{"compound": "HfSn3S7Se", "space_group": "R3m", "system": "-1.6% biaxial strain in the (0001) plane", "method": "PBEsol", "volume [Å³/atom]": 22.8}
{"compound": "K2BaCd2Se4", "space_group": "C2/m", "method": "PET-OMat-S (machine-learned potential)", "volume [Å³/atom]": 34.3}
{"compound": "PdCo2Pt5Ni2", "space_group": "P2/m, #10", "system": "-1% uniaxial strain along [100]", "method": "HSE06", "volume [Å³/atom]": 14.1}
{"compound": "C10H10O2S2", "space_group": "C2/c, #15", "system": "-0.75% biaxial strain in the (010) plane", "measured": "unstrained C10H10O2S2 (C2/c): volume 10.54 Å³/atom (153 K, diffraction)", "method": "HSE06+D3", "volume [Å³/atom]": 10.5}
{"compound": "NaMg2AlSeS3", "space_group": "Cm, #8", "system": "-1% biaxial strain in the (010) plane", "method": "r2SCAN", "volume [Å³/atom]": 23.2}
{"compound": "Cu5Al2", "space_group": "I4/mmm, #139", "system": "at 2.5 GPa", "method": "LDA", "volume [Å³/atom]": 11.5}
{"compound": "BaCaSr2Zn2Bi4", "space_group": "Cm, #8", "method": "PET-OMat-S (machine-learned potential)", "volume [Å³/atom]": 34.9}
{"compound": "CaHfSiGeO7", "space_group": "P1", "method": "PBEsol", "volume [Å³/atom]": 12.8}
{"compound": "Sr2Fe4GeP3", "space_group": "Amm2, #38", "method": "vdW-DF3-opt2", "volume [Å³/atom]": 16.1}
{"compound": "SiCl2F3I", "space_group": "Cmce, #64", "method": "SevenNet-l3i5+D3(BJ) (machine-learned potential)", "remark": "doubtful: it relaxed to a cell whose proportions differ from the given one's by over 8%", "volume [Å³/atom]": 23.0}
{"compound": "CuClI", "space_group": "P-1", "system": "P-1 order with 62% unlike pairs", "method": "PBEsol", "volume [Å³/atom]": 27.2}
{"compound": "VTiAs2", "space_group": "Pmc2_1, #26", "method": "PBEsol", "volume [Å³/atom]": 15.8}
{"compound": "SnSi7C3Ge5", "space_group": "R3m, #160", "method": "PET-OMat-S (machine-learned potential)", "volume [Å³/atom]": 18.1}
{"compound": "Ge2TeSe6", "space_group": "C2/m", "system": "+1.6% biaxial strain in the (010) plane", "method": "rev-vdW-DF2", "volume [Å³/atom]": 25.1}
{"compound": "Ba2MnS3", "space_group": "Pnma, #62", "measured": "volume 27.35 Å³/atom (25 K, diffraction)", "method": "PBEsol", "remark": "not the ground state", "volume [Å³/atom]": 26.0}
{"compound": "A15 Ta3Au", "measured": "volume 17.78 Å³/atom (diffraction)", "method": "r2SCAN", "volume [Å³/atom]": 17.7}